Computed values

With DFT (r2SCAN), we obtain for Cu$_{2}$Au$_{4}$Zn$_{5}$ [No. 10] a volume per atom of 15.3 Å³/atom.

With DFT (r2SCAN), we obtain for TiNb$_{3}$Mo$_{4}$ [No. 47] a volume per atom of 16.4 Å³/atom.

Calculations on Zn$_{3}$InGa$_{3}$ [No. 194] with DFT (r2SCAN) yield a volume per atom of 18.2 Å³/atom.

With DFT (r2SCAN), we obtain for K$_{2}$Pd(CN)$_{4}$ [No. 14] a volume per atom of 20.3 Å³/atom. Experimentally, it has a volume of 20.44 Å³/atom (diffraction).